Computed values

Y₄SbTe₃ (Pm3̄m)
functional: r2SCAN
volume per atom: 29.4 Å^3/atom

AgIn₃P₂Se₂ (P4̄m2)
functional: r2SCAN+rVV10
volume per atom: 26.5 Å^3/atom

Co₂Ga₃ (P3̄m1)
functional: r2SCAN
volume per atom: 13.5 Å^3/atom

Sr₃Al₃TaSi₂O₁₄ (P321)
functional: HSE06
volume per atom: 12.8 Å^3/atom

CuMg₂InS₄ (I4̄2m)
functional: r2SCAN
volume per atom: 21.9 Å^3/atom

GdTl₃ (Pm3̄m)
functional: r2SCAN
volume per atom: 26.8 Å^3/atom
experimental value: volume = 25.79 Å³/atom (diffraction)

Rb₂WO₄ (dirubidium tungstate) (C2/m)
functional: r2SCAN
volume per atom: 20.4 Å^3/atom
experimental value: volume = 20.38 Å³/atom (diffraction)

orthorhombic tricopper germanide
functional: r2SCAN
volume per atom: 12.4 Å^3/atom

HgSnS (P2₁/m)
functional: HSE06
volume per atom: 30.5 Å^3/atom

CaCd₄O₅ (P6̄m2)
functional: r2SCAN
volume per atom: 15.5 Å^3/atom

VFeP (Pnma)
functional: r2SCAN
volume per atom: 11.3 Å^3/atom

CuMg₂GaS₄ (I4̄2m)
functional: r2SCAN+rVV10
volume per atom: 20.4 Å^3/atom